Calculated properties

With r2SCAN, we obtain for Rh4Pd4Ge in I4/mmm a mean atomic volume of 14.3 Å³/atom.
Calculations on MnRhSn in P6₃/mmc with r2SCAN yield a mean atomic volume of 16.6 Å³/atom.
Measurements on CuAlO2 (P63/mmc) find a volume of 9.99 Å³/atom (diffraction). With r2SCAN+rVV10, we obtain for 2H-cuprous aluminate in P6₃/mmc a mean atomic volume of 9.8 Å³/atom.
Calculations on Sc₂Au₃Sb₃ in Imm2 with r2SCAN yield a mean atomic volume of 24.8 Å³/atom.
With r2SCAN, we obtain for yttrium hafnate pyrochlore a mean atomic volume of 13.0 Å³/atom.
With r2SCAN, we obtain for CaIn₄Pb₅ in P4/mmm a mean atomic volume of 28.5 Å³/atom.
With r2SCAN, we obtain for InTaCl₃ in R3 a mean atomic volume of 27.2 Å³/atom.
Experiment gives Cu2HgSnSe4 (I-42m) a volume of 24.25 Å³/atom (diffraction). With r2SCAN+rVV10, we obtain for Cu₂HgSnSe₄ in P4̄2₁m a mean atomic volume of 24.4 Å³/atom.
With r2SCAN, we obtain for Tb₄Ti₃O₁₂ in P1̄ a mean atomic volume of 11.3 Å³/atom.
Calculations on AcAs in Fm3̄m with r2SCAN yield a mean atomic volume of 33.4 Å³/atom.
With HSE06, we obtain for PbBi4Mg2Ti3O15 in R3c a mean atomic volume of 12.6 Å³/atom.
With r2SCAN, we obtain for InGa₃BiSb₃ in R3m a mean atomic volume of 31.2 Å³/atom.
Calculations on ordered Hg₀.₅Zn₀.₅S in I4̄2d with HSE06+D3 yield a mean atomic volume of 21.8 Å³/atom.
With r2SCANh, we obtain for Cs2PbGe in I-42d a mean atomic volume of 43.8 Å³/atom.
With r2SCAN+rVV10, we obtain for Ca₅Y₂Te₇ in I4/mmm a mean atomic volume of 30.8 Å³/atom.
Measurements on SrTa2O6 (Pnma) find a volume of 13.12 Å³/atom (diffraction). Calculations on strontium metatantalate in P3̄1m with r2SCAN yield a mean atomic volume of 14.4 Å³/atom.
With r2SCAN, we obtain for ZnSb₂ in P4₁2₁2 a mean atomic volume of 31.2 Å³/atom.
Calculations on GaSiPN₄ in R3 with r2SCAN yield a mean atomic volume of 10.8 Å³/atom.
Calculations on V₇Fe₁₇Ga₈ in I4mm with r2SCAN yield a mean atomic volume of 12.2 Å³/atom.
With r2SCAN, we obtain for Ti₃ZnN in Pm3̄m a mean atomic volume of 13.6 Å³/atom.
With r2SCAN, we obtain for CaDy14ZrSe6S18 in C2 a mean atomic volume of 26.7 Å³/atom.
With r2SCAN, we obtain for Lu5Zr2TiN8 in R-3m a mean atomic volume of 12.4 Å³/atom.
Measurements on PdTe (P63/mmc) find a volume of 21.17 Å³/atom (diffraction). Calculations on kotulskite (PdTe) in P63/mmc with r2SCAN yield a mean atomic volume of 21.7 Å³/atom.
With r2SCAN+rVV10, we obtain for Cs₂RbO in P3̄m1 a mean atomic volume of 47.9 Å³/atom.